First-principles data

Se4 Tl2 Zn1 (space group P-42m) / TASK / CBM effective mass 0.12 mₑ
FePd (space group I41/amd) / MEAM (force field) / softest optical mode frequency at q = 0 (negative if unstable) 136.4 cm^-1
calcium hexafluorotitanate (space group Fm-3m), -1% uniaxial strain along [110] / SevenNet-l3i5 (machine-learned potential) / strain energy 0.198 meV atom⁻¹ / uniaxial stress (tension positive) -0.350 GPa
Al2 In1 N3 (space group Imm2), +0.5% biaxial strain in the (010) plane / DFT-HSE06 / theoretical E_gap 2.9 eV
Rh1 V7 (space group Im-3m) / r²SCAN-L / V/N 13 A^3/atom
Mg1 O2 Zn1 (space group Pmc2₁) / DFT-PBEsol / theoretical smallest valence-to-conduction band gap at the same k-point 2.027 eV [experiment: Mg1 O2 Zn1 (alloy, P63mc): band gap 4.5 eV (film)]
Ta2 Ti3 Zr1 (space group P4/mmm) / rev-vdW-DF2 / electronic density of states near the Fermi level (within about 0.2 eV) 1.665 states/eV per atom
Ni2 Ta1 (space group Immm) / DFT-r2SCAN / transverse acoustic velocity vT in polycrystalline form 2.595 km s⁻¹ / elastic-constant Debye temperature TD 369.3 K
Zr3MoSi2 (space group Cmmm) / mBEEF / electronic density of states near the Fermi level (within about 0.2 eV) 0.673 states/eV per atom
La1 Mg2 Pt2 (space group P4/mmm) / DFT-PBEsol / V/N 21 A^3/atom
Bi1 K2 S2 Se2 Y1 (space group P2/m) / DFT-r2SCAN / S–neighbour distance averaged over the 6 closest atoms 3.070 Å / Se–neighbour distance averaged over the 6 closest atoms 3.060 Å
LaIrC2 (space group Cmcm) / PET-OMat-S (machine-learned potential) / V/N 15 A^3/atom
Br2 Nb1 Te2 (space group P-1), +1.5% biaxial strain in the (001) plane / PET-OMat-S+D3(BJ) (machine-learned potential) / softest optical mode frequency at q = 0 (negative if unstable) 61.05 cm^-1
Cd3 S1 Se4 Sn2 (space group R3m) / DFT-r2SCAN / formation enthalpy -0.6 eV/atom
Ga2 In1 N3 (space group I-4m2), +3% uniaxial strain along [001] / DFT-r2SCAN / theoretical smallest valence-to-conduction band gap at the same k-point 0.911 eV
Mo2 W7 (space group P-3m1) / HSEsol / theoretical E_gap 0.0 eV
GaIn4N5 (space group I-4m2) / vdW-DF / formation enthalpy -0.1 eV/atom
platinum digermanide (space group Pnnm), +2.4% uniaxial strain along [001] / DFT-PBEsol (remark: without LO-TO splitting) / highest-frequency Γ mode without LO–TO splitting 250 cm^-1
phase III potassium nitrate, -0.5% biaxial strain in the (10-10) plane / DFT-r2SCAN (remark: doubtful) / harmonic average of the effective mass of holes over crystal directions 3.455 mₑ
Ge2 S3 Se1 Sn2 (space group R3m) / DFT-HSE06 (remark: doubtful: it relaxed to a cell whose proportions differ from the given one's by over 8%) / V/N 24 A^3/atom
Ag10 In1 Sn1 (space group C2/m) / DFT-r2SCAN / formation enthalpy 0.0 eV/atom
Si1 W1 (space group P4/nmm) / DFT-HSE06 / V/N 14 A^3/atom
Ga3 P1 Sb2 (space group P3m1), +1.5% shear strain between [0001] and [11-20] / DFT-r2SCAN / mean nearest-neighbor separation 2.501 Å / smallest first-neighbour distance of phosphorus 2.361 Å / longest P–neighbour distance in the first coordination sphere 2.517 Å
Pd2 Pt1 Sn1 (space group P4/mmm) / rVV10 (remark: without LO-TO splitting) / highest-frequency Γ mode without LO–TO splitting 185 cm^-1
Ga2 S2 Te1 (space group I4₁md) / DFT-r2SCAN / V/N 26 A^3/atom
silicon carbide (space group I2₁2₁2₁), -0.5% biaxial strain in the (001) plane / Tersoff (force field) (remark: doubtful: it relaxed to a cell whose proportions differ from the given one's by over 8%) / V/N 11 A^3/atom [experiment: unstrained SiC (R3m): volume 10.35 Å³/atom (diffraction)]
Nb3Zn2 (space group I4/mmm), on the lattice of Nb3Au2 / DFT-PBEsol / ρ0 × λ (∥ c) 10.91 10⁻¹⁶ Ω m²
SrIn2I4 (space group C2/m), at 4 GPa / DFT-r2SCAN / softest optical mode frequency at q = 0 (negative if unstable) 35.47 cm^-1 / relative permittivity εr (electronic contribution, averaged over directions) 6.586 / direction-averaged n(0) 2.566
wurtzite CdTe (space group P63mc), -1% uniaxial strain along [0001] / CHGNet 0.3.0 (machine-learned potential) (remark: without LO-TO splitting) / highest-frequency Γ mode without LO–TO splitting 107 cm^-1 [experiment: unstrained CdTe (F-43m): highest zone-centre phonon 141 cm⁻¹ (Raman scattering)]
Cd2Al2Se5 (space group P-3m1) / HSE06+D3 / V/N 25 A^3/atom
O1 Y4 (space group Pm-3m) / DFT-HSE06 / formation enthalpy -1.1 eV/atom
Ge4 Mn3 Ni1 Y2 (space group C222) / DFT-PBEsol / magnetic moment 0.5 Bohr magnetons per atom